First-principles data

TASK run on HfO2 (P42/nmc), +3% shear strain between [001] and [100] finished: calculated electronic band gap = 6.0 eV [measured: unstrained HfO2 (amorphous): band gap = 5.7 eV (electron energy loss spectroscopy)]
r²SCAN run on Mo3TaS8 (#187), +4.5% biaxial strain in the (0001) plane finished: calculated electronic band gap = 0.0 eV
HSE06@PBE run on tetragonal ZrSrO3 (#140) finished: calculated electronic band gap = 5.6 eV
HSE06@PBE run on hexagonal BN, at 0.5 GPa finished: calculated electronic band gap = 4.7 eV [measured: BN (hexagonal, P63/mmc) at ambient pressure: band gap = 5.8 eV (298 K)]
HSE06@PBE run on greenockite (CdS) finished: calculated electronic band gap = 2.1 eV [measured: band gap = 2.42 eV]
HSE06@PBE run on InTlCaN2 (#8) (remark: doubtful: the step to a band edge, which was taken from another method's bands, may not hold here) finished: calculated electronic band gap = 1.1 eV
HSE06@PBE run on ordered Mg0.5Hg0.5Se (#156), -2.25% uniaxial strain along [1-100], other dimensions held finished: calculated electronic band gap = 1.1 eV
PBEsol run on BAlP2 (P-4m2) finished: calculated electronic band gap = 0.5 eV
rSCAN run on Ir3Ti3GeSi2 (#174), +2% biaxial strain in the (0001) plane finished: calculated electronic band gap = 0.0 eV
PBEsol run on Rb2Te (#194), on the lattice of K2Te finished: calculated electronic band gap = 1.8 eV [measured: unstrained Rb2Te (phase not stated): band gap = 3.3 eV]
PBE run on Ag2Cl (#164) finished: calculated electronic band gap = 0.0 eV
GW (G₀W₀@PBEsol) run on TiSiC2 (#186), -1% biaxial strain in the (0001) plane finished: calculated electronic band gap = 1.4 eV
PBEsol run on NbLuO4 (#13), on the lattice of InNbO4 finished: calculated electronic band gap = 3.6 eV
HSE06@PBE run on ordered Ga0.5Al0.5N (#31) finished: calculated electronic band gap = 4.3 eV
HSE06@PBE run on InGaSeTe (R3m) finished: calculated electronic band gap = 0.9 eV
HSE06 run on ordered Mg0.5Zn0.5F2 (#113), +2% biaxial strain in the (001) plane finished: calculated electronic band gap = 7.0 eV